tetragonal Al₂B₃N₅ (I4̄m2), at 8 GPa by DFT (PBEsol) => V/N 7.3 A^3/atom
Rb2SnGeSbBi (Cm) by DFT (PBEsol) => heat of formation -0.24 eV/atom
trigonal BaGe₂Si₂ (P3̄m1) by DFT (PBEsol) => lowest optical phonon frequency at Γ (imaginary shown as negative) 94.81 cm-1, phonon contribution to the basal-plane electrical resistivity at room temperature 16.18 micro-ohm cm, c-axis electron-phonon resistivity at room temperature 32.00 micro-ohm cm, λe-ph 0.328, mean free path of electrons at room temperature 12.06 nm
B19 VPt, -0.8% uniaxial strain along [010] by MEAM (force field) => lowest optical phonon frequency at Γ (imaginary shown as negative) 89.74 cm-1
orthorhombic Ca₃SnF₂ (calcium tin fluoride) (Cmcm), -0.8% biaxial strain in the (001) plane by PBE0+SOC => computed bandgap energy 2.00 eV
tetragonal CuAgHgSnS₄ (I4̄) by DFT-LDA => V/N 21.7 A^3/atom
LiRuF6 (R-3) by r2SCAN meta-GGA => length of lattice vector a 5.031 Å, unit cell dimension c 13.50 Å, D_calc 3.738 g/cm3, avg. NN distance rNN 1.885 Å; vs measured: a = 5.074, c = 13.524 Å (299 K, synchrotron powder XRD)
cubic HfVF₆ (hafnium vanadium fluoride) (Fm3̄m) by DFT (PBEsol) => lowest optical phonon frequency at Γ (imaginary shown as negative) 31.44 cm-1
tetragonal Sr₂PtAuN (strontium platinum gold nitride) (P4/mmm) by r2SCAN meta-GGA => D_calc 8.668 g/cm3, avg. NN distance rNN 2.507 Å, length of lattice vector a 5.381 Å, unit cell dimension c 3.846 Å, average Pt-site bond length (2 nearest neighbors) 1.923 Å
zinc-blende MgSe (F-43m) by r2SCAN meta-GGA (remark: without LO-TO splitting) => top zone-centre optical mode 274 cm-1
tetragonal Zr-Pd-In compound ZrPdIn₅ (P4/mmm) by r2SCAN+SOC => heat of formation -0.35 eV/atom
orthorhombic BaPtGe₃ (barium platinum germanide) (Fmm2) by DFT (PBEsol) => V/N 21.1 A^3/atom; vs measured: BaPtGe3 (I4mm): volume = 21.31 Å³/atom (293 K, diffraction)
chalcopyrite AgGaS₂ (I4̄2d) by r2SCAN+D3(BJ) => V/N 21.2 A^3/atom; vs measured: volume = 21.30 Å³/atom (diffraction)
In3B2As4Sb (R3m), on the lattice of Ga3B2As4Sb by HSE06 hybrid DFT => N(E) within ~0.2 eV of EF 0.077 states/eV per atom
InAl3P2Sb2 (Cm), +1% biaxial strain in the (001) plane by GW (G0W0@r2SCAN) => computed bandgap energy 1.72 eV
tetragonal Cu₂InBS₄ (I4̄) by LAK (remark: doubtful: it includes the strain energy of another functional's geometry) => CuInS₂–CuBS₂ mixing energy (I4̄2d endmembers as reference) 24.72 meV atom⁻¹
tetragonal Ag₂ZnGeS₄ (I4̄2m) by r2SCAN meta-GGA => average electron effective mass 0.18 m0
CuAl2-type In₂Cu, +1.5% shear strain between [001] and [100] by MACE-MPA-0 (machine-learned potential) (remark: without LO-TO splitting) => top zone-centre optical mode 152 cm-1
rhombohedral Y₂RuTe (yttrium ruthenium telluride) (R3̄m) by DFT-LDA => computed bandgap energy 0.00 eV
tetragonal KMgSb (potassium magnesium antimonide) (P4/nmm) by r2SCAN meta-GGA => D_calc 3.207 g/cm3, avg. NN distance rNN 3.157 Å, length of lattice vector a 4.819 Å, unit cell dimension c 8.259 Å, mean Sb–neighbor distance (4 nearest neighbors) 2.920 Å; vs measured: a = 4.812, c = 8.202 Å
tetragonal YScIn₂N₄ (yttrium scandium indium nitride) (P4/mmm), +3.6% biaxial strain in the (001) plane by PET-OMAD-S (machine-learned potential) (remark: without LO-TO splitting) => top zone-centre optical mode 542 cm-1
tetragonal SrSiP₂ (I4̄2d) by HLE16 (remark: doubtful) => average electron effective mass 0.64 m0
tetragonal Rb₂WOCl₅ (I4mm), -0.75% uniaxial strain along [001] by DFT (PBEsol) => computed bandgap energy 0.00 eV
triclinic H₂SeCl (P1), at 2 GPa by r2SCAN0 => computed bandgap energy 4.45 eV